Computed values

ZnYAsO in P4/nmm, #129
functional: r2SCAN+rVV10
bulk modulus: 86 GPa

Ru$_4$Fe$_2$Y$_3$ in P$\bar{1}$, #2
functional: DFT (r2SCAN)
bulk modulus: 140 GPa

Tl$_3$Ho$_5$ in I4/mcm, #140
functional: DFT (r2SCAN)
bulk modulus: 61 GPa

HfNb3C4 in Pm-3m
functional: DFT (r2SCAN)
bulk modulus: 295 GPa

Bi2GeO5 in Cmc21
functional: r2SCAN+rVV10
bulk modulus: 80 GPa

K$_2$BF$_6$ in Cm, #8
functional: r2SCAN+rVV10
bulk modulus: 26 GPa

ZnCu$_2$SiTeSe$_3$ in Cm, #8
functional: DFT (r2SCAN)
bulk modulus: 67 GPa

AgTi$_4$N$_2$ in Cmcm, #63
functional: DFT (r2SCAN)
bulk modulus: 192 GPa

Sc$_4$Y$_3$LaO$_{12}$ in Pm, #6
functional: DFT (r2SCAN)
bulk modulus: 175 GPa

Sn$_2$ZnO$_5$ in Cmcm, #63
functional: DFT (r2SCAN)
bulk modulus: 160 GPa

Pt$_2$Tc in Immm, #71
functional: DFT (r2SCAN)
bulk modulus: 287 GPa

AlCo$_2$Nd$_2$ in Immm, #71
functional: DFT (r2SCAN)
bulk modulus: 72 GPa

TcMo$_2$CsS$_3$ in P2$_1$/m, #11
functional: DFT (r2SCAN)
bulk modulus: 32 GPa

cubic Co$_3$O$_4$
functional: r2SCAN+U
bulk modulus: 220 GPa
experiment: bulk modulus = 190.5 GPa (polycrystal, 295 K, resonant ultrasound spectroscopy)

pyrochlore Mn$_2$Tl$_2$O$_7$
functional: DFT (r2SCAN)
bulk modulus: 203 GPa

Ir$_2$HfLu in P4/mmm, #123
functional: DFT (r2SCAN)
bulk modulus: 177 GPa